Calculations on CsTi3Bi5 in P6/mmm with rVV10 yield an isotropic shear modulus of 16.3 GPa, an isotropic Young's modulus of 41.4 GPa, an isotropic Poisson's ratio of 0.274, an elastic constant C11 of 82.0 GPa, an elastic constant C12 of 35.7 GPa and an elastic constant C13 of 16.0 GPa.
With vdW-DF-cx, we obtain for γ-Ge3N4 in Fd-3m an isotropic shear modulus of 166 GPa, an isotropic Young's modulus of 401 GPa, an isotropic Poisson's ratio of 0.209, an elastic constant C11 of 372 GPa, an elastic constant C12 of 158 GPa and an elastic constant C13 of 158 GPa. Experimentally, Ge3N4 (Fd-3m) has a shear modulus of 188 GPa (laser ultrasonics).
With vdW-DF3-opt2, we obtain for Rh in Fm-3m an isotropic shear modulus of 162 GPa, an isotropic Young's modulus of 406 GPa, an isotropic Poisson's ratio of 0.256, an elastic constant C11 of 439 GPa, an elastic constant C12 of 197 GPa and an elastic constant C13 of 197 GPa. Experimentally, it has a shear modulus of 150 GPa (fcc), a Young's modulus of 386 GPa (fcc), a Poisson's ratio of 0.27, a C11 of 412.6 GPa (single crystal, 300 K) and a C12 of 194 GPa (single crystal).
Calculations on B6Ba in No. 221 with revTPSS yield an isotropic shear modulus of 137 GPa, an isotropic Young's modulus of 314 GPa, an isotropic Poisson's ratio of 0.147, an elastic constant C11 of 396 GPa, an elastic constant C12 of 24.6 GPa and an elastic constant C13 of 24.6 GPa. As measured, it has a Young's modulus of 385 GPa (CaB6 type).
Calculations on fluorite CdF2 in Fm-3m with RPBE yield an isotropic shear modulus of 20.9 GPa, an isotropic Young's modulus of 57.6 GPa, an isotropic Poisson's ratio of 0.378, an elastic constant C11 of 146 GPa, an elastic constant C12 of 45.2 GPa and an elastic constant C13 of 45.2 GPa. In the lab, it shows a shear modulus of 33 GPa, a Poisson's ratio of 0.358 (fluorite, 295 K, Hill average of single-crystal constants, ultrasonic pulse), a C11 of 182.7 GPa and a C12 of 66.2 GPa (fluorite, single crystal, 295 K).
With optB88-vdW, we obtain for Ir an isotropic shear modulus of 211 GPa, an isotropic Young's modulus of 525 GPa, an isotropic Poisson's ratio of 0.244, an elastic constant C11 of 569 GPa, an elastic constant C12 of 230 GPa and an elastic constant C13 of 230 GPa. When it is measured, the shear modulus is 210 GPa (fcc, 298 K, annealed), the Young's modulus is 517 GPa, the Poisson's ratio is 0.26, the C11 is 580 GPa (fcc, 298 K) and the C12 is 249 GPa (fcc).
With r2SCAN+rVV10, we obtain for orthorhombic K2O4S an isotropic shear modulus of 21.5 GPa, an isotropic Young's modulus of 54.4 GPa, an isotropic Poisson's ratio of 0.266, an elastic constant C11 of 72.2 GPa, an elastic constant C12 of 26.0 GPa and an elastic constant C13 of 24.6 GPa. As measured, it has a shear modulus of 17.4 GPa, a Young's modulus of 44.1 GPa and a Poisson's ratio of 0.27.
Calculations on B2 AlFe with DFT (LDA) yield an isotropic shear modulus of 118 GPa, an isotropic Young's modulus of 298 GPa, an isotropic Poisson's ratio of 0.258, an elastic constant C11 of 306 GPa, an elastic constant C12 of 155 GPa and an elastic constant C13 of 155 GPa. In the lab, it shows a Young's modulus of 263 GPa (ordered bcc).
With r2SCAN0, we obtain for akimotoite (MgO3Si) in No. 148 an isotropic shear modulus of 143 GPa, an isotropic Young's modulus of 355 GPa, an isotropic Poisson's ratio of 0.239, an elastic constant C11 of 496 GPa, an elastic constant C12 of 164 GPa and an elastic constant C13 of 87.9 GPa. Measurements on it find a shear modulus of 132 GPa (akimotoite), a Poisson's ratio of 0.24 (akimotoite), a C11 of 472 GPa (ilmenite, single crystal), a C12 of 153 GPa (single crystal, Brillouin spectroscopy at room conditions) and a C13 of 70 GPa (ilmenite, single crystal). Measurements on MgO3Si (phase not stated) find a Young's modulus of 90 GPa (ceramic).
Calculations on alpha-CW with r2SCAN+rVV10 yield an isotropic shear modulus of 301 GPa, an isotropic Young's modulus of 726 GPa, an isotropic Poisson's ratio of 0.205, an elastic constant C11 of 748 GPa, an elastic constant C12 of 247 GPa and an elastic constant C13 of 178 GPa. Experiment gives it a shear modulus of 262 GPa (298 K), a Young's modulus of 717 GPa, a Poisson's ratio of 0.22 (hexagonal), a C11 of 720 GPa (single crystal), a C12 of 254 GPa (single crystal, ultrasonic pulse-echo) and a C13 of 267 GPa (single crystal).
With BLYP, we obtain for CCr2Ga in No. 194 an isotropic shear modulus of 90.5 GPa, an isotropic Young's modulus of 223 GPa, an isotropic Poisson's ratio of 0.231, an elastic constant C11 of 252 GPa, an elastic constant C12 of 70.0 GPa and an elastic constant C13 of 85.9 GPa.
With revTPSS, we obtain for rock-salt RbI in Fm-3m an isotropic shear modulus of 4.76 GPa, an isotropic Young's modulus of 12.1 GPa, an isotropic Poisson's ratio of 0.275, an elastic constant C11 of 21.6 GPa, an elastic constant C12 of 2.7 GPa and an elastic constant C13 of 2.7 GPa. Measurements on RbI (Fm-3m) find a shear modulus of 5.02 GPa (rock salt, 300 K, Hill average of measured single-crystal constants, ultrasonic pulse), a Young's modulus of 13.04 GPa (NaCl structure, polycrystal, 298 K, Voigt-Reuss-Hill average of single-crystal constants, from single-crystal elastic constants), a Poisson's ratio of 0.303 (rock salt, 298 K, Hill average of measured single-crystal constants, ultrasonic pulse), a C11 of 25.75 GPa and a C12 of 3.82 GPa (cubic, single crystal, 300 K).
With revPBE+D3, we obtain for ε-FeSi in No. 198 an isotropic shear modulus of 168 GPa, an isotropic Young's modulus of 411 GPa, an isotropic Poisson's ratio of 0.225, an elastic constant C11 of 455 GPa, an elastic constant C12 of 146 GPa and an elastic constant C13 of 146 GPa. Experimentally, FeSi (P213) has a shear modulus of 116.5 GPa (ultrasonic interferometry with synchrotron X-rays), a Young's modulus of 310 GPa, a C11 of 316.7 GPa (single crystal, 300 K) and a C12 of 105.8 GPa (single crystal, 6.5 K, ultrasonic pulse-echo).
Calculations on DyO4V in No. 141 with DFT (r2SCAN) yield an isotropic shear modulus of 53.9 GPa, an isotropic Young's modulus of 144 GPa, an elastic constant C11 of 259 GPa, an elastic constant C12 of 52.0 GPa, an elastic constant C13 of 91.3 GPa and an elastic constant C33 of 324 GPa. As measured, it has a C11 of 242 GPa and a C12 of 50 GPa (tetragonal I4_1/amd, 298 K, Brillouin scattering).
Calculations on Ta4AlC3 in P63/mmc with DFT (LDA) yield an isotropic shear modulus of 163 GPa, an isotropic Young's modulus of 405 GPa, an isotropic Poisson's ratio of 0.242, an elastic constant C11 of 492 GPa, an elastic constant C12 of 144 GPa and an elastic constant C13 of 159 GPa. Experiment gives it a shear modulus of 132 GPa (β, 413 MAX phase), a Young's modulus of 324 GPa and a Poisson's ratio of 0.23 (β).
With r2SCAN+rVV10, we obtain for CaCu5-type LaNi5 an isotropic shear modulus of 65.1 GPa, an isotropic Young's modulus of 171 GPa, an isotropic Poisson's ratio of 0.313, an elastic constant C11 of 224 GPa, an elastic constant C12 of 118 GPa and an elastic constant C13 of 100 GPa. Experiment gives LaNi5 (P6/mmm) a shear modulus of 55.5 GPa (single crystal), a Young's modulus of 162.8 GPa (0 K, resonant ultrasound), a Poisson's ratio of 0.31 (ultrasound), a C11 of 190 GPa (hexagonal), a C12 of 96.9 GPa (hexagonal) and a C13 of 84.8 GPa (hexagonal).